[vdW-DF2] Al2In2AsSb3 (space group Pmm2): atomic volume = 33.9 A^3/atom
[DFT (r2SCAN)] RhCuMo2 (space group I4/mmm), at the lattice parameters of Mo2IrRh: density of states N(E) averaged over approximately EF ± 0.2 eV = 1.215 states/eV per atom, ⟨vF⟩ = 2.994 10⁵ m/s, directionally averaged bare plasma frequency = 5.633 eV, Drude ħω_p (ab-plane component) = 5.905 eV, ωp ∥ c = 5.045 eV, directionally averaged resistivity–mean free path product = 7.324 10⁻¹⁶ Ω m²
[OFR2] FeP (space group Cmcm): density of states N(E) averaged over approximately EF ± 0.2 eV = 0.645 states/eV per atom, ⟨vF⟩ = 3.423 10⁵ m/s
[hybrid DFT (HSE06)] cubic BaFeO3 (space group Pm-3m), at 3 GPa: atomic volume = 12.0 A^3/atom; vs measured: BaFeO3 (R3m) at ambient pressure: volume = 13.08 Å³/atom (293 K, diffraction)
[DFT (r2SCAN)] AlCoNiTi (space group F-43m) (remark: doubtful: a missing or small moment may come from starting with too little spin, or none): atomic volume = 12.3 A^3/atom
[DFT (r2SCAN)] GaTlSe2 (space group Pmn21): ΔHf = -0.44 eV atom⁻¹
[BEEF-vdW] Zn2Au2Ba3As4 (space group P-3m1), uniaxial strain ∥ [1-100]: +3%, transverse dimensions constant (remark: without LO-TO splitting): maximum zone-center phonon frequency (no LO-TO splitting) = 188 cm-1
[ωB97X] Ag3CuNa2Cl6 (space group C2), (100) plane strained biaxially by -3.6%, remaining dimensions unchanged: calculated lowest direct bandgap = 7.570 eV
[r2SCAN+D3(BJ)-ATM] AlAg2 (space group Cmmm): density of states N(E) averaged over approximately EF ± 0.2 eV = 0.239 states/eV per atom
[MACE-MPA-0 (machine-learned potential)] Ba2Sb2Se5 (space group P21/c): bulk modulus = 21 GPa
[SCAN0] AlBPSb (space group P3m1), (0001) plane strained biaxially by +2%: calculated lowest direct bandgap = 2.310 eV
[DFT (r2SCAN)] CsBr2 (space group C2/m): lowest zone-center optical phonon frequency (negative if imaginary) = 16.84 cm-1
[optPBE-vdW] Ga3InS4Te2 (space group Cm): atomic volume = 28.2 A^3/atom
[hybrid DFT (HSE06)] MoCo5 (space group P-62m) (remark: doubtful): ΔHf = 0.11 eV atom⁻¹
[MS-B86bl] Ta (space group Im-3m), (111) plane strained biaxially by -0.5%: density of states N(E) averaged over approximately EF ± 0.2 eV = 1.321 states/eV per atom, ⟨vF⟩ = 6.116 10⁵ m/s, directionally averaged bare plasma frequency = 9.164 eV, Drude ħω_p (ab-plane component) = 9.167 eV, ωp ∥ c = 9.159 eV, directionally averaged resistivity–mean free path product = 4.125 10⁻¹⁶ Ω m²; vs measured: unstrained Ta (Im-3m): plasma energy = 7.2 eV (295 K, Drude fit), plasma energy = 6.2 eV
[DFT (r2SCAN)] Mg3Cd2ZnTe6 (space group P-4m2): ΔHf = -0.80 eV atom⁻¹